Simulation summary

When GaRh15Mn16Si16 [Cm] is calculated with GGA-PBEsol, the maximum local magnetic moment is 3.18 μB, the spontaneous magnetization is 0.93 T, the magnitude of the spin polarization at the Fermi level is 31 % and the energetic preference for ferromagnetism over the lowest-lying alternative ordering is 13 meV per magnetic atom.
We ran r²SCANh on ordered Ba0.75Sr0.1875Ca0.0625TiO3 [I4mm] and found that its calculated band gap E_g is 3.1 eV.
When GaAu4Cu3 [Pmma] is calculated with r²SCAN, the ΔH_f is -0.1 eV per atom.
When Sr3Al2O6 [R3] is calculated with HSE, the calculated minimum direct band gap is 5.15 eV and the calculated energy gap including spin-orbit interaction is 5.07 eV. As measured, Sr3Al2O6 (Pa-3) has a band gap of 6.3 eV.
When Sr3B2S6 [C2/c] is calculated with HSE, the calculated band gap E_g is 3.3 eV.
We ran r²SCAN+rVV10 on the (101) surface plane of ordered CdSnAs1.5P0.5 [C2] and found that its surface formation energy is 0.7 J/m².
We ran r²SCAN+rVV10 on La3BaTe4 [Cmmm] and found that its calculated density is 6.21 g cm⁻³, its energy relative to the most stable decomposition products is 33 meV per atom, its cohesive energy (E_coh) is 4.99 eV per atom and its density of states at the Fermi level is 0.58 per eV per atom.
We ran r²SCAN+U on KGe2V3O9 [P63/mmc] and found that its cell volume per atom is 14 A^3/atom.
We ran r²SCAN on Sc2Mn3Ir [C2/m] and found that its E_FM − E_min (minimum over collinear and non-collinear orders) is 215 meV per magnetic atom.
When CuAu2AsO4 [P1] is calculated with r²SCAN, the cell volume per atom is 15 A^3/atom.
We ran r²SCAN+U on Na2CrO4 [Cmcm] and found that its bulk modulus B_0 is 45 GPa.
We ran r²SCAN on the (331) surface plane of Al16Ni7Ti6 [Fm-3m] (spin polarization neglected) and found that its surface formation energy is 2.0 J/m².
We ran r²SCAN on the (010) surface plane of PtSc2 [Pnma] and found that its work function φ is 3.5 eV.
We ran HSE on V8GaMg7O16 [P-1] and found that its total magnetic moment per atom is 0.0 μB/atom.
We ran r²SCAN on Ga3Co4Ge [Im-3m] (remark: the magnetic order is undecided) and found that its total magnetic moment per atom is 0.0 μB/atom.
When SnHfO3 [Amm2] is calculated with r²SCAN+rVV10, the ΔH_f is -2.7 eV per atom.
When the (10-14) surface plane of Pb2SbI [R-3m] is calculated with r²SCAN+rVV10, the surface formation energy is 0.3 J/m².
When orthorhombic perovskite CoTbO3 is calculated with r²SCAN+rVV10, the bulk modulus B_0 is 228 GPa.
When monoclinic HfO2 [P21/c] is calculated with DFT-LDA, the cell volume per atom is 11 A^3/atom. Experimentally, it has a volume of 11.53 Å³/atom (diffraction).
When CaInBr3 [Cmcm] is calculated with G0W0 with spin-orbit coupling, the calculated band gap E_g is 4.9 eV.
We ran r²SCAN on the (102) surface plane of Cu3Te2 [P4mm] and found that its surface formation energy is 0.3 J/m².
When ZnP [Pbca] is calculated with r²SCAN+rVV10, the calculated density is 4.71 g cm⁻³, the energy relative to the most stable decomposition products is 28 meV per atom and the cohesive energy (E_coh) is 2.86 eV per atom.
We ran r²SCAN on the (01-18) surface plane of GaZnPS [R3m] and found that its surface formation energy is 0.7 J/m².
When PrAl22O34 [P1] is calculated with r²SCAN (remark: 4f moments left out), the maximum local magnetic moment is 0.19 μB, the spontaneous magnetization is 0.00 T and the energetic preference for ferromagnetism over the lowest-lying alternative ordering is -6 meV per magnetic atom.
We ran DD-r²SCANH with spin-orbit coupling on ordered GaSb0.5As0.5 [I-42d] and found that its calculated band gap E_g is 0.8 eV. In the lab, GaSb0.5As0.5 (alloy, F-43m) shows a band gap of 0.81 eV.
When Zr2SiN [P63/mmc] is calculated with r²SCANh, the cell volume per atom is 15 A^3/atom.
We ran r²SCAN on GaLi3Cs2O4 [Ibam] and found that its ΔH_f is -1.9 eV per atom.
When Ni5HfO10B2 [Pnma] is calculated with r²SCAN+U, the bulk modulus B_0 is 179 GPa.
We ran r²SCAN on the (010) surface plane of VTa [Cmmm] and found that its work function φ is 4.7 eV.
We ran r²SCAN on IrZrNd [P4/nmm] (remark: 4f moments left out) and found that its total magnetic moment per atom is 0.0 μB/atom.
We ran r²SCAN on Pb3AlZr5 [P63/mcm] and found that its ΔH_f is -0.5 eV per atom.
When the (20-1) surface of La2Co [C2/m] is calculated with RPBE (remark: on (20−1), next to La), the RPBE dissociative adsorption energy of H2 (adjacent fragments) is -1.00 eV.